ordered Ga0.25Al0.75P0.5As0.5 (No. 25); HSE06@PBE; calculated bandgap energy: 1.9 eV
C2Ge7Pb3 (No. 8); rSCAN; calculated bandgap energy: 0.0 eV
tetragonal perovskite O3PbTi, +2.4% uniaxial strain along [100]; HSEsol; calculated bandgap energy: 3.1 eV
Cl6KTeTl (No. 131), at 3 GPa; DFT (LDA); calculated bandgap energy: 1.9 eV
ordered K0.5Li0.5TaO3 (No. 146), +1.2% biaxial strain in the (0001) plane; rev-vdW-DF2; calculated bandgap energy: 2.7 eV
Mg2P4PbSi (No. 82), at 10 GPa; HSE06@PBE; calculated bandgap energy: 1.7 eV
CMoSnTa (No. 25), on the lattice of GeMoCSn; DFT-PBE; calculated bandgap energy: 0.0 eV
CaCuP (No. 194), -3% uniaxial strain along [0001]; DFT-PBEsol; calculated bandgap energy: 0.0 eV; vs experimental value: CaCuP (hexagonal, planar Cu-P sheets, P63/mmc): band gap 0.9 eV (film, optical transmission and reflection)
MgZnO2 (P-4m2), +1.2% biaxial strain in the (100) plane; GW (G₀W₀@PBE); calculated bandgap energy: 3.5 eV; vs experimental value: MgZnO2 (alloy, P63mc): band gap 4.5 eV (film)
rock-salt CaS (No. 225), +0.75% biaxial strain in the (001) plane; optB88-vdW; calculated bandgap energy: 2.4 eV; vs experimental value: unstrained CaS (Fm-3m): band gap 4.4 eV
ordered Si3.5Ge0.5C3 (No. 160), at 1 GPa; DFT (LDA); calculated bandgap energy: 0.0 eV
alpha-AlF3; optB88-vdW; calculated bandgap energy: 7.9 eV; vs experimental value: band gap 11.0 eV (approximate value)
TiVO4 (I-4m2), at 12 GPa; DFT-PBE; calculated bandgap energy: 0.0 eV
NbO4Sc (No. 115), at 6 GPa; GW (G₀W₀@PBE); calculated bandgap energy: 2.9 eV; vs experimental value: NbO4Sc (P2/c): optical gap 4.8 eV (from a fit with excitons, not a Tauc plot, at room temperature, by diffuse reflectance, on a powder)
HfS4Sn (No. 164); rev-vdW-DF2; calculated bandgap energy: 0.9 eV
CMo2NTi4 (No. 164); DFT (LDA); calculated bandgap energy: 0.0 eV